DFT results

## α-lithium oxide, (110) surface plane, film 14.7 angstroms in thickness
PW91 results
remark: doubtful: it includes the strain energy of another functional's geometry
surface energy: 0.92 J/m²

## zinc-blende SiGe (F-43m)
DFT-LDA results
bulk modulus B: 84 GPa

## NiSi (Pmmn)
GGA-PBEsol results
cell volume per atom: 11.3 Å3/atom
expt.: NiSi (Pnma): volume 12.09 Å³/atom (diffraction)

## InSbSe3, neutral vacancy on the In sublattice (V_In) in a sheet, cell size N_atoms = 35
GGA-PBEsol results
remark: doubtful
electron work function: 5.83 eV

## Cd2Hg4S3Te3 (P3m1)
GGA-PBEsol results
bulk modulus B: 48 GPa

## zinc-blende cadmium sulfide, (110) surface plane, film 6.3 angstroms in thickness
SCAN results
electron affinity: 4.09 eV
expt.: CdS (P63mc): electron affinity 4.8 eV (single crystal, photoemission)

## ordered W0.5Mo0.5Al5 (P312), Si incorporated on the Al sublattice (Si_Al) (site 4 of 5), 1 out of 30
PET-MAD-S 1.6 (machine-learned potential) results
substitution energy: 0.49 eV

## ordered PbHf0.5Ti0.5O3 (P4mm), Sb incorporated on the Pb sublattice (Sb_Pb), 1 out of 8
GGA-PBE results
remark: doubtful: the moment doesn't fit the electron count, so bands are partly filled on this k-mesh
cell spin magnetic moment: 0.704 μ_B
maximum site-projected spin moment: 0.122 μ_B